DFT results

When a neutral O vacancy in MgZnO2 (R-3m) (28-atom cell) is calculated with HSE06@PBE, the calculated largest gap near EF is 3.579 eV and the calculated energy gap between occupied and unoccupied states is 3.579 eV. In the lab, Mg0.5Zn0.5O (alloy) shows a band gap of 4.5 eV (film, metastable solid solution).
When Na3AgSb4Se7S (Cm) is calculated with r2SCAN+D3(BJ) (remark: doubtful: it includes the strain energy of another functional's geometry), the formation energy is -0.61 eV/atom.
When Sr substituting for K in KAu5 (P6/mmm) (1 in 6) is calculated with MS2, the density of electronic states g(E) within roughly 0.4 eV on either side of the Fermi level is 0.246 states/eV per atom.
When FeB-type hafnium monosilicide (001) (5.2 Å thick) is calculated with PET-OMat-S (machine-learned potential), the surface energy per unit area is 2.21 J m-2.
When CsCl-type LiAg (110) (9.0 Å thick) is calculated with PBE, the average distance from each atom to its closest neighbor is 2.723 angstrom, the slab thickness between the outermost nuclei is 7.119 angstrom and the minimum nearest-neighbour distance is 2.680 angstrom.
When InGa2As2Sb (P3m1) is calculated with PBE, the calculated bandgap is 0.00 eV.
When YScInN3 (010) (Imm2) (4.7 Å thick) is calculated with HSE03, the calculated bandgap is 2.21 eV.
When In5Ga3Al2Sb10 (Pm) is calculated with PET-OMAD-S (machine-learned potential), the polycrystalline P-wave velocity is 3.715 km s⁻¹, the vt (polycrystal) is 2.056 km s⁻¹ and the θD from elastic constants is 215.7 K.
We ran PBEsol on L21 Co2ZnGe (110) (8.0 Å thick) and found that its surface energy per unit area is 1.64 J m-2.
When B32 LiZn (111) (17.8 Å thick) is calculated with PBE (remark: doubtful: the k-mesh, or the interpolation on it, may be too coarse), the density of electronic states g(E) within roughly 0.2 eV on either side of the Fermi level is 0.353 states/eV per atom.
When rhombohedral germanium(II) selenide (11-20) (21.5 Å thick) is calculated with r²SCAN, the ionisation energy is 4.69 eV. In experiments on GeSe (orthorhombic (GeS-type, Pnma)), the ionisation energy is 5.47 eV (photoemission).
We ran PBEsol on wurtzite SiGe (11-20) (3.9 Å slab, dangling bonds saturated with H) and found that its EA is 2.61 eV.
When TiTaAl6 (P4/mmm) is calculated with SCAN, the density of electronic states g(E) within roughly 0.4 eV on either side of the Fermi level is 0.294 states/eV per atom.
When Ti4TaNbMoAl9 (Pmmm) is calculated with MACE-MPA-0 (machine-learned potential), the formation energy is -0.36 eV/atom.
When InGaB2N4 (Pm) is calculated with PBE, the average bond length from B to its 4 closest atoms is 1.683 angstrom.
We ran PBEsol on a thin film exposing the (11-20) face of CaAlSi (slab thickness of about 10 Å, indexed in the ordered cell, Ca atoms nearest the surface replaced with Sr) and found that its calculated bandgap is 0.00 eV.
We ran r²SCAN on a neutral Nb vacancy in TiNb2MoSi8 (C222) (24-atom cell, from the pure elements) and found that its energy of formation is 3.29 eV.
When 4H hexagonal metallic silver (0001) (16.7 Å thick) is calculated with RPBE, the density of electronic states g(E) within roughly 0.2 eV on either side of the Fermi level is 0.296 states/eV per atom.
We ran PBE+D3(BJ) on W4PS5Se2 (Cm) (dopants far apart) and found that its shortest P···P pair distance d_min is 6.160 angstrom.
We ran PBE on Co4AgPd3 (R-3m) and found that its magnetic moment is 0.99 μB/atom.
We ran optB88-vdW on an atomically thin sheet of orthorhombic tungsten(IV) telluride (2-layer-thick film) (remark: doubtful: the result may have an error that comes from the set-up or the analysis) and found that its E_vac − EF is 3.83 eV. Measurements on WTe2 (Pmn21) find a work function of 4.9 eV ((001) face, laser ARPES).
We ran LDA on an atomically thin sheet of PbSn2O3 (Pmmn) (1L) and found that its ionisation energy is 5.15 eV.
When RuAl2 (10-10) (P-3m1) (9.9 Å thick) is calculated with PBEsol, the surface energy per unit area is 1.77 J m-2.
We ran rev-vdW-DF2 on CdMnCl4 (C2/m) and found that its max. atomic spin moment ms is 4.435 Bohr magnetons.
We ran PBE+rVV10L on the (100) surface of C54 TiGe2 (Fddd) (5.0 Å film) (remark: doubtful: it includes the strain energy of another functional's geometry) and found that its surface energy per unit area is 1.65 J m-2.
When MnCoBiSb3 (Pm) is calculated with SevenNet-l3i5 (machine-learned potential) (remark: doubtful: the cell and its end members may not have kept one structure), the excess enthalpy over a mechanical mixture of P2/m MnCoSb4 and P2/m MnCoBi4 is 4.282 meV per atom.
We ran MACE-MPA-0 (machine-learned potential) on neutral V_O (site 3 of 4) in CdInAlO4 (R3m) (28-atom supercell, referenced to the pure elements) and found that its energy of formation is 5.26 eV.
When F_O (5-fold site) in monostrontium ruthenate (Imma) (1-in-18 replacement) is calculated with SevenNet-l3i5 (machine-learned potential), the substitutional energy is -1.07 eV.
When InGaPAs (11-20) (P3m1) (8.3 Å thick) is calculated with HSE06@PBE, the EA is 3.66 eV.
When Cs6ZnSe4 (P63mc) is calculated with PBE, the conduction-band effective mass is 0.31 m0.
When a neutral As vacancy (site 3 of 5) in Al6PAs5 (Cm) (24-atom cell) is calculated with LDA, the average outward displacement of the defect's nearest neighbors is -0.185 angstrom and the maximum change in position of a host atom is 0.510 angstrom.
When an atomically thin sheet of Ga2TeSe is calculated with PBEsol (remark: doubtful), the ionisation energy is 5.10 eV.